* hexagonal La2CoNi (#187), (4,4) superlattice: DFT (PBEsol) (remark: doubtful) net magnetization 0.08 Bohr magnetons per atom
* rhombohedral NbS2 (#160): HISS density of states within about 0.4 eV of the Fermi energy 0.486 states/eV per atom
* tetragonal LaYZn2As2O2 (#99), (1,1) superlattice: SevenNet-l3i5 (machine-learned potential) highest Gamma-point phonon wavenumber of the calculated cell 428.8 cm^-1
* tetragonal Ag8InSbBi2 (#115), (1,1) superlattice: DFT (r2SCAN) volume 21.0 Å^3/atom
* orthorhombic TlAlPAs (#25): DFT (PBEsol) (remark: doubtful: the gap is so narrow that the bands may be crossed or inverted) computed band gap 0.04 eV
* hexagonal TaNbS4 (#187), (1,1) superlattice: rVV10 ΔHf -1.16 eV/atom
* tetragonal Zr2Co (#139): revTPSS (remark: doubtful: it includes the strain energy of another functional's geometry) ΔHf -0.17 eV/atom; vs expt.: Zr2Co (I4/mcm): formation enthalpy -79.19 kJ/mol, or -0.2736 eV/atom (298 K, direct synthesis calorimetry)
* trigonal CaSn2Se3 (#164): DFT-LDA ΔHf -0.96 eV/atom